Simulation summary

compound & symmetry & case & functional & volume [Å³ per atom] & measured \\
\hline
NS$_3$Y$_4$ & Cmmm & - & PBEsol & 18.9 & - \\
FrLuTe$_2$ & P6$_3$/mmc & - & HSE06 & 39.3 & - \\
Al$_3$As$_4$In & P$\bar{4}$3m & at p = 6 GPa & MACE-MPA-0 (machine-learned potential) & 23.1 & - \\
Pb3CdSSe3 & Imm2 & - & r2SCAN+rVV10 & 26.9 & - \\
ClCs$_2$KO & P4/mmm & - & r2SCAN+D4 & 34.2 & - \\
Ac$_2$S$_2$Te & P$\bar{3}$m1 & - & r2SCAN & 33.6 & - \\
CuGaSeTe & I2$_1$2$_1$2$_1$ & - & HSE06 & 24.8 & - \\
Fe2Ni3Au & P4/mmm & - & PBEsol & 11.9 & - \\
VPd2 & Immm & -2.4% uniaxial strain along [001] & PET-MAD-S 1.6 (machine-learned potential) & 13.9 & unstrained VPd2 (Immm): volume = 14.18 Å³/atom (diffraction) \\
RbF2 & I4/mmm & - & SevenNet-l3i5 (machine-learned potential) & 20.1 & - \\
Si$_4$TaTi & C2/m & - & HISS & 14.1 & - \\
ScZrSi2As2 & P4mm & - & optB86b-vdW & 18.2 & - \\
GaInLaY & F$\bar{4}$3m & - & r2SCAN+D3(BJ) & 26.3 & - \\
Au$_3$Nb & P4/mmm & - & PBEsol & 17.0 & - \\
Al$_2$AuMgPt$_2$Zr$_3$ & Amm2 & - & PBEsol & 18.1 & - \\
Ti3NbMoSi3 & P4mm & - & PBEsol & 15.0 & - \\
CHf$_3$N$_3$Ta & Pm$\bar{3}$m & - & HSE06 & 11.5 & - \\
PdS$_3$Sn & C2/m & - & r2SCAN+rVV10 & 23.3 & - \\
MnNi3 & R-3m & - & PBEsol & 10.8 & MnNi3 (Pm-3m): volume = 11.60 Å³/atom (diffraction) \\
B11 TiAg & P4/nmm & +2.4% uniaxial strain along [110] & SCAN & 17.0 & unstrained TiAg (P4/mmm): volume = 17.17 Å³/atom (diffraction) \\
HfO$_3$Y$_2$ & I4/mmm & - & revTPSS & 13.1 & - \\
AuCa$_2$Mg$_3$ & R$\bar{3}$m & - & WC & 24.5 & - \\
Mo$_2$N$_3$Zr & P$\bar{6}$m2 & - & r2SCAN+SOC & 10.6 & - \\
CuAgZnSnS4 & I-4 & - & HSE06 & 21.6 & - \\